- Ag2HgGeS3Te (Cm): optPBE-vdW volume 26.1 Å³ per atom
- SrAuSb (P6_3/mmc): N12 volume 27.3 Å³ per atom [measured: volume = 27.40 Å³/atom (diffraction)]
- Ba3SrH4N4 (Imm2): GGA-PBEsol volume 16.9 Å³ per atom
- ordered Sr0.5Ca0.5Al2PtPb (Amm2): HISS volume 22.1 Å³ per atom
- TaCu2Al (Fm-3m): vdW-DF3-opt2 volume 13.9 Å³ per atom
- Li2NaTaS4 (P-42m): MACE-MPA-0 (machine-learned potential) volume 32.4 Å³ per atom
- InAl3As4 (P-43m), +1.6% uniaxial strain along [001]: r²SCAN volume 24.3 Å³ per atom
- CaInAuAl (Cmc2_1): GGA-PBEsol volume 21.2 Å³ per atom
- Sn2GePb5 (R3m): r2SCAN+SOC volume 37.8 Å³ per atom
- GaNbF6 (Fm-3m): r²SCAN volume 22.8 Å³ per atom
- Ga7PAs6 (R3m): PET-OMat-S (machine-learned potential) volume 23.4 Å³ per atom
- BaTl2S4 (Cccm): PET-OMat-S (machine-learned potential) volume 30.3 Å³ per atom
- TaNi5 (C2/m): MACE-MPA-0 (machine-learned potential) volume 12.0 Å³ per atom
- NaAlSe2 (I4/mcm): TM volume 22.1 Å³ per atom [measured: NaAlSe2 (C2/c): volume = 24.88 Å³/atom (diffraction)]
- MgRuGa (Pmmm): GGA-PBEsol volume 17.9 Å³ per atom
- LaRuGeSi2 (Fmm2): PET-OMat-S (machine-learned potential) volume 19.0 Å³ per atom
- K2YBiS4 (P2/m), +0.75% uniaxial strain parallel to [100]: PET-OMAD-S (machine-learned potential) volume 25.9 Å³ per atom
- Mo2NiRh (Cmmm): MS-PBEl volume 13.7 Å³ per atom
- In2GaN3 (I-4m2): r²SCAN volume 14.1 Å³ per atom
- TiAuZnAl (F-43m): GGA-PBEsol volume 15.5 Å³ per atom
- Cs2AgCl (P4/mmm): HSE volume 41.2 Å³ per atom
- Mg2CdZn3O6 (P3m1): HSE volume 10.1 Å³ per atom
- Pb3SnTe4 (P4/mmm): r²SCAN volume 34.3 Å³ per atom
- ZrPd2Mg (Fm-3m): revTPSS volume 17.1 Å³ per atom